Formula & Symmetry & Case & Method & Result & measured \\
\hline
Mg$_{4}$S$_{5}$Cl$_{6}$ & P-1 & - & DFT-r2SCAN & mass density 1.93 g/cc; energy above the convex hull of competing phases 56 meV atom⁻¹; cohesive energy 3.43 eV atom⁻¹ & - \\
KPtIn & P2$_{1}$/c & - & r2SCAN+rVV10 & shear modulus μ 12 GPa; E-modulus 29 GPa & - \\
Ba16O15(O2) & I4/mmm & - & DFT-r2SCAN & volume per atom 21.0 Å³/atom & - \\
Ni(BF$_{4}$)F & C2/c & - & r2SCAN+U+rVV10 & mass density 3.35 g/cc; energy above the convex hull of competing phases -5 meV atom⁻¹ & - \\
Cd$_{5}$Fe$_{6}$O$_{14}$ & Cmc2$_{1}$ & - & DFT-r2SCAN & shear modulus μ 24 GPa; E-modulus 67 GPa & - \\
W$_{2}$TeI$_{2}$ & Cmcm & - & optB86b-vdW & formation energy from the elements -0.03 eV atom⁻¹ & - \\
CrRuB$_{8}$ & P2$_{1}$/c & - & DFT-r2SCAN & formation energy from the elements -0.16 eV atom⁻¹ & - \\
CuBe2AlS4 & Pc & - & DFT-HSE06 & calculated E$_{gap}$ 3.95 eV & - \\
Ta$_{3}$S$_{2}$ & Aem2 & - & DFT-r2SCAN & magnetic moment per atom 0.00 Bohr magnetons per atom & - \\
HfSn2 & P6222 & (11-21) surface & RPBE & ΔE_N (RPBE) -1.30 eV & - \\
BaSnO3 & R-3 & - & DFT-HSE06 & calculated E$_{gap}$ 4.41 eV & BaSnO3 (cubic perovskite, Pm-3m): band gap = 2.95 eV (single crystal, optical transmission) \\
Mn9Cu2Al5 & P4mm & - & DFT-r2SCAN & largest local moment 3.70 μ_B; net magnetization 0.00 T; absolute value of the spin polarization at E$_{F}$ 0.00 % & - \\
CaBi$_{2}$O$_{4}$ & C2/m & - & DFT-HSE06 & calculated E$_{gap}$ 3.72 eV & - \\
K$_{3}$Au$_{2}$In$_{5}$(021) slab & Ibam & - & DFT-r2SCAN & surface energy 0.33 J/m² & - \\
Ga3AlSbAs3 & R3m & - & DFT-HSE06 & calculated minimum direct energy gap 0.99 eV; mass density 4.95 g/cc & - \\
Li$_{2}$Ni$_{6}$O$_{7}$ & R-3m & - & r2SCAN+U+rVV10 & formation energy from the elements -1.38 eV atom⁻¹ & - \\